Simulation summary

PtCuAl2 [P3m1] by WC → computed band gap 0.00 eV
berndtite (stannic sulfide) [P-3m1] by PBE0@PBE → computed band gap 2.73 eV [measured: band gap = 2.1 eV (berndtite)]
fluorite-type SrCl2 [Fm-3m] by hybrid DFT (HSE06) → computed band gap 6.75 eV [measured: band gap = 7.5 eV (Cl K and L2)]
T2-MgAl2C2, uniaxial strain ε = -1% along [11-20] by HSE06@PBE → computed band gap 2.46 eV
TiNiSi [F-43m], +2.4% uniaxial strain along [001], other dimensions held by GW (G0W0@PBE) → computed band gap 1.06 eV
dimagnesium silicide [Fm-3m], -1.5% (001) biaxial strain by B3LYP → computed band gap 1.24 eV [measured: unstrained Mg2Si (Fm-3m): band gap = 0.77 eV (extrapolated to 0 K)]
rutile germanium(IV) oxide [P42/mnm], +1% (001) biaxial strain by DFT (PBE) → computed band gap 1.55 eV [measured: unstrained GeO2 (rutile, P42/mnm): band gap = 4.68 eV]
zinc-blende SiGe [F-43m] by GW (G0W0@PBE) → computed band gap 1.01 eV [measured: Si0.5Ge0.5 (alloy, amorphous): optical gap = 1.43 eV (film, hydrogenated a-Si,Ge:H, about 50 at.% Ge, magnetron sputtered, Tauc plot)]